Calculated properties

DFT-PBEsol run on VRhCoIr (Pmmm) finished: atomic volume = 12.5 Å³/atom
hybrid DFT (HSE06) run on Si3GeSn2 (P3m1, #156), biaxially strained by -3% in the (0001) plane finished: computed energy band gap = 0.00 eV
DFT-PBEsol run on Ta2NbIr3Ga3 (Amm2, #38), Amm2-ordered, unlike-pair fraction 67% finished: heat of formation = -0.58 eV per atom
HISS run on Al2TaC2 (Immm, #71), at a pressure of 4.5 GPa finished: computed energy band gap = 0.00 eV
rVV10 run on Sn2Se3 (tin sesquiselenide) (R-3, #148) finished: DOS near EF (about ±0.2 eV) = 0.319 states/eV per atom
MS2 run on VBSbO (P4/nmm), on the lattice of VBAsO finished: DOS near EF (about ±0.2 eV) = 0.443 states/eV per atom, DOS spin polarization near EF = 36.04 %, maximum spin magnetic moment on a single atom = 2.061 μB
DFT (r2SCAN) run on Ga7N5P2 (I-4m2, #119), uniaxial strain ε = +1% along [001] finished: atomic volume = 13.7 Å³/atom
PET-OMat-S (machine-learned potential) run on LaGe2BiO6 (R-3m, #166) finished: VRH shear modulus G = 27.98 GPa, E_VRH = 72.99 GPa, ν_VRH = 0.304, vL (polycrystal) = 4.380 km/s, transverse wave speed cT in a polycrystalline solid = 2.323 km/s, Debye temperature from elastic constants = 290.3 K
DFT-PBEsol run on B19 TiAu martensite, uniaxial strain ε = +0.75% along [010] finished: computed energy band gap = 0.00 eV
DFT-PBEsol run on CrNi5C2N2 (Cm, #8) finished: DOS near EF (about ±0.2 eV) = 0.563 states/eV per atom
v2-sregTM run on FePd2PtNi4 (Pmmm, #47) finished: DOS near EF (about ±0.2 eV) = 1.041 states/eV per atom, DOS spin polarization near EF = -66.47 %, maximum spin magnetic moment on a single atom = 3.076 μB
EV93 run on Cu6AlGaPtO8 (F-43m, #216) finished: DOS near EF (about ±0.4 eV) = 0.666 states/eV per atom, DOS spin polarization near EF = -58.14 %, maximum spin magnetic moment on a single atom = 0.573 μB
HSE06+D3 run on C2H7ClN4O4S (P-1, #2) finished: atomic volume = 10.6 Å³/atom [experimental value: volume 11.04 Å³/atom (295 K, diffraction)]
r2SCAN-L run on tetragonal TiRh, biaxially strained by +1% in the (001) plane finished: DOS near EF (about ±0.2 eV) = 1.321 states/eV per atom, mean Fermi speed = 3.377 10⁵ m/s, ⟨σ∥⟩ (tension positive) = 1.515 GPa
DFT (r2SCAN) run on MnIr2Al3 (P4/mmm, #123), biaxially strained by -2.4% in the (110) plane finished: total magnetic moment per atom = 0.43 μ_B/atom
PBEsol+SOC run on Cs3RbRhO4 (Cm, #8) finished: total magnetic moment per atom = 0.33 μ_B/atom
hybrid DFT (HSE06) run on Mn3Ir (Pm-3m, #221) finished: total magnetic moment per atom = 3.34 μ_B/atom
rMS-RPBEl run on Mn3P (P6_322, #182) (remark: not the ground state; doubtful: the cells may be in different spin or electronic states, so their differences needn't come from the stated change) finished: total magnetic moment per atom = 1.57 μ_B/atom
rSCAN run on Rb3NbSeTe3 (R3m, #160) (remark: doubtful: it includes the strain energy of another functional's geometry) finished: heat of formation = -1.05 eV per atom
DFT-PBEsol run on Ge4Si3C (R3m, #160), biaxially strained by -1.5% in the (11-20) plane finished: DOS near EF (about ±0.2 eV) = 0.063 states/eV per atom, strain energy per atom = 5.435 meV per atom, ⟨σ∥⟩ (tension positive) = -3.078 GPa
DFT-PBEsol run on NbRu5Al4 (P4/mmm, #123) finished: atomic volume = 13.7 Å³/atom
DFT (LDA) run on InAl3AsSb3 (P3m1) (remark: doubtful: it includes the strain energy of another functional's geometry) finished: heat of formation = -0.17 eV per atom
hybrid DFT (HSE06) run on BaAu2SiS3Se (C2, #5), C2-ordered, unlike-pair fraction 40% finished: relative energy vs. the P1 ordering with 50% heteroatomic pairs = -0.667 meV per atom
DFT-PBEsol run on Ru2FeAl (Fm-3m), spins up-up-down-down finished: average nearest-neighbor distance = 2.554 Å